Au₈Ga₂Sb (space group C2/m, #12), (110)-oriented surface, 3.7 Å film by DFT (PBEsol) → computed band gap 0.00 eV
SrLaCu2As2 (space group P-3m1) by r2SCAN meta-GGA → computed band gap 0.00 eV
SrGaAlSe₄ (space group P4/nbm, #125) by DFT-LDA → computed band gap 1.69 eV
LaAu₂GaSi (space group P4/nmm, #129), (100)-oriented surface, 10.8 Å film by r2SCAN meta-GGA → computed band gap 0.00 eV
V₅Se₂S₂ (space group C2/m, #12), (001)-oriented surface, 12.9 Å film by HSE06 hybrid DFT → computed band gap 0.00 eV
WCoRh (space group Imm2) by HSE06 hybrid DFT → computed band gap 0.00 eV
Ni₉AgAu₂C₃ (space group P3̄m1, #164) by DFT (PBEsol) → computed band gap 0.00 eV
PtNiSi (space group P4/nmm, #129), (001)-oriented surface, 12.0 Å film by HSE06 hybrid DFT → computed band gap 0.00 eV [measured: bulk PtNiSi (P-62m): band gap 0 eV (metallic, no gap)]
Cs₂As₃ (space group Fmmm, #69) by GW (G0W0 from r²SCAN) → computed band gap 1.59 eV
Ru₆Ta₅MoNi₄ (space group Fmm2, #42) by HSE06 hybrid DFT → computed band gap 0.00 eV
Pb₂MgF₆ (space group Fmmm, #69) by TPSSh → computed band gap 5.64 eV
Mg₃Zn₂ (space group Immm, #71) by DFT-LDA → computed band gap 0.00 eV
CaGa₄ (space group Fmmm, #69) by DFT-LDA → computed band gap 0.00 eV
Sr₂CuF₈ (space group C2/m, #12) by AM05+U (remark: doubtful: the gap is so narrow that the bands may be crossed or inverted) → computed band gap 0.03 eV
FeRh₂In (space group Fm3̄m, #225), (110)-oriented surface, 8.7 Å film by HSE06 hybrid DFT → computed band gap 0.00 eV
La2Pt2Mg (space group P4/mbm) by HSE03 → computed band gap 0.00 eV